Bi4PO4Cl (space group C2/m, no. 12) by DFT (PBE) -> formation energy -0.9 eV/atom
Sn6Ge8Si3C3 (space group Pm, no. 6) by DFT (LDA) -> formation energy 0.5 eV/atom
HfTaTe4 (space group P2/m, no. 10), atomically thin sheet, 1-layer by r2SCAN+rVV10 -> formation energy -0.6 eV/atom
K12C2TeSe (space group P2/m) by DFT (PBEsol) -> formation energy 0.3 eV/atom
Zr2PtCu (space group P4/mmm) by PET-OMAD-S (machine-learned potential) (remark: doubtful: it relaxed to a cell whose proportions differ from the given one's by over 8%) -> formation energy -0.5 eV/atom
Hf2Nb4B4C (space group C2) by PET-OMat-S (machine-learned potential) -> formation energy -0.6 eV/atom
HfZrTi6N8 (space group Amm2, no. 38) by SevenNet-0 (machine-learned potential) -> formation energy -1.8 eV/atom
zinc-blende GaN (space group F-43m) by DFT (r2SCAN) (remark: doubtful: it includes the strain energy of another functional's geometry) -> formation energy -0.6 eV/atom; vs experimental value: GaN (P63mc): formation enthalpy -130 kJ/mol (a quantity whose measured values have been debated)
Sc2InAlN4 (space group C2/m) by DFT (PBE) -> formation energy -1.1 eV/atom
HfNb3Ti2C6 (space group C2/m) by DFT (LDA) (remark: doubtful: it includes the strain energy of another functional's geometry) -> formation energy -0.8 eV/atom
Ag3PtAu2 (space group C2, no. 5) by optB88-vdW (remark: doubtful: it includes the strain energy of another functional's geometry) -> formation energy 0.0 eV/atom
aluminum chloride (space group C2/m, no. 12) by PBE+D3(BJ) -> formation energy -1.6 eV/atom; vs experimental value: formation enthalpy -704.2 kJ/mol (298.15 K)
MnP-type palladium monosilicide by DFT (PBE) (remark: doubtful: it includes the strain energy of another functional's geometry) -> formation energy -0.5 eV/atom; vs experimental value: formation enthalpy -57.7 kJ/mol (298 K)
HfZrTi2Si3Ge (space group Pm, no. 6) by DFT (r2SCAN) -> formation energy -0.8 eV/atom
MoReS2Se2 (space group Cm, no. 8), atomically thin sheet, 1-layer by PBE+D3(BJ) -> formation energy -0.4 eV/atom
MgCuIn4S8 (space group F-43m, no. 216) by DFT (PBE) (remark: doubtful: it includes the strain energy of another functional's geometry) -> formation energy -0.6 eV/atom
MnN2O6 (space group Pa-3, no. 205) by DFT (PBEsol) -> formation energy -0.7 eV/atom; vs experimental value: MnN2O6 (phase not stated): formation enthalpy -576.26 kJ/mol (298 K)
Ge5C3 (space group P-43m) by SCAN -> formation energy 0.6 eV/atom
Fe6Ni2AsP3 (space group Pm, no. 6) by DFT (PBEsol) -> formation energy -0.5 eV/atom
K4Ag2AsP (space group Amm2, no. 38) by rSCAN (remark: doubtful: it includes the strain energy of another functional's geometry) -> formation energy -0.4 eV/atom
Ag4Cu4ZnCd3 (space group Pmm2, no. 25) by PET-OMAD-S (machine-learned potential) -> formation energy 0.1 eV/atom
Ge3C2 (space group Cm) by PBE+D3(BJ) (remark: doubtful: it includes the strain energy of another functional's geometry) -> formation energy 0.6 eV/atom
Ge3Si3N8 (space group Pm, no. 6) by DFT (r2SCAN) (remark: doubtful) -> formation energy -0.7 eV/atom
CuSnO2 (space group P4mm), sheet, 1 layer by MACE-MPA-0 (machine-learned potential) (remark: doubtful: it includes the strain energy of another functional's geometry) -> formation energy -1.0 eV/atom
AlInPAs (space group Pm, no. 6) by DFT (r2SCAN) (remark: doubtful: it includes the strain energy of another functional's geometry) -> formation energy -0.5 eV/atom
3R-indium monoselenide by MACE-MPA-0+D3(BJ) (machine-learned potential) -> formation energy -0.5 eV/atom; vs experimental value: formation enthalpy -118 kJ/mol, or -0.6114 eV/atom (powder, 298 K, standard enthalpy from Barin's thermochemical tables)
Na2PdAs2 (space group Cmcm) by DFT (PBE) -> formation energy -0.4 eV/atom
AuCuSb2 (space group P-3m1, no. 164) by PBE+D3(BJ) (remark: doubtful: it includes the strain energy of another functional's geometry) -> formation energy 0.0 eV/atom
CsI3 (space group Pnma) by DFT (PBEsol) -> formation energy -1.1 eV/atom; vs experimental value: formation enthalpy -361 kJ/mol, or -0.935 eV/atom (orthorhombic)
PtPdGeSi (space group Pmc2_1, no. 26) by MACE-MPA-0 (machine-learned potential) -> formation energy -0.5 eV/atom
TiGeCSi (space group P3m1, no. 156) by DFT (PBE) (remark: doubtful: it includes the strain energy of another functional's geometry) -> formation energy 0.0 eV/atom
MgZn3Se4 (space group Pm-3m, no. 221) by PET-OMat-S (machine-learned potential) -> formation energy -0.6 eV/atom